Calculated properties

Measurements on MnAuSb (F-43m) find a volume of 21.58 Å³/atom (diffraction). According to r2SCAN meta-GGA, MnAuSb (I-4m2) has a volume of 22.0 Å³ per atom. At the Tersoff (force field) level, Ge2Si5 (Cm) shows a volume of 20.7 Å³ per atom. According to DFT (PBE), GeSi2O6 (C2) has a volume of 13.7 Å³ per atom. According to PET-OMAD-S (machine-learned potential), GeSi7C8 (P3m1) (ε_[0001] = +0.75%, uniaxial) has a volume of 10.6 Å³ per atom. According to DFT (PBEsol), TaCr3CN3 (P3m1) (ε_[0001] = -1.6%, uniaxial) has a volume of 8.6 Å³ per atom. According to MACE-MPA-0 (machine-learned potential), TaTiPb2O6 (P4/mmm) (ε_[110] = +0.8%, uniaxial) has a volume of 13.3 Å³ per atom. At the rigid-ion Morse (force field) level, ZnMgO2 (P-1) shows a volume of 9.3 Å³ per atom. At the PW91 level, RuHfSe4 (P4/mmm) shows a volume of 21.0 Å³ per atom. At the DFT (PBEsol) level, Li2BiNbSe6 (P4/m) (at 1 GPa) shows a volume of 24.9 Å³ per atom. According to DFT (PBE), Ni2Co3Si10 (C2/m) has a volume of 12.9 Å³ per atom. According to DFT-LDA, Ga3P2As (Imm2) has a volume of 20.5 Å³ per atom. According to PET-OMat-S (machine-learned potential), SnGaCuAg5 (Pmm2) has a volume of 17.7 Å³ per atom. At the DFT (PBEsol) level, TiZrSiGe (Pm) (-1.5% (001) biaxial strain) shows a volume of 16.3 Å³ per atom. At the r2SCAN meta-GGA level, ZrCo6Ge3Si3 (P-6m2) (+0.8% uniaxial strain along [1-100]) shows a volume of 12.4 Å³ per atom. When unstrained Al2O3 (R-3c) is measured, the volume is 8.47 Å³/atom (diffraction). At the SevenNet-0 (machine-learned potential) level, aluminum(III) oxide (R-3) (-3% (0001) biaxial strain) shows a volume of 8.7 Å³ per atom. At the DFT (PBEsol) level, TiTaWN3 (Pm) (at 4.5 GPa) shows a volume of 9.9 Å³ per atom. According to DFT (PBEsol), Co4CaO8 (R-3m) has a volume of 11.2 Å³ per atom. According to GFN1-xTB (tight binding), Si3Sn (P-4m2) (+1.6% biaxial strain in the (001) plane) has a volume of 24.4 Å³ per atom. According to DFT (PBEsol), InPd2Ni (F-43m) (at a pressure of 2 GPa) has a volume of 14.6 Å³ per atom. According to MACE-MPA-0 (machine-learned potential), AlGaTi2 (P4/mmm) (ε_[110] = +4.5%, uniaxial) has a volume of 16.2 Å³ per atom. In experiments on NaF (Fm-3m), the volume is 12.49 Å³/atom (341 K, diffraction). At the BLYP level, rock-salt NaF (Fm-3m) shows a volume of 13.3 Å³ per atom. According to SevenNet-0 (machine-learned potential), HfTi3N4 (C2/m) (-2.4% biaxial strain in the (100) plane) has a volume of 10.0 Å³ per atom. According to MACE-MPA-0+D3(BJ) (machine-learned potential), Ca3SiSe (Imma) (-3% (001) biaxial strain) has a volume of 28.2 Å³ per atom. According to PET-OMat-S (machine-learned potential), SiSn (P-6m2) has a volume of 27.9 Å³ per atom.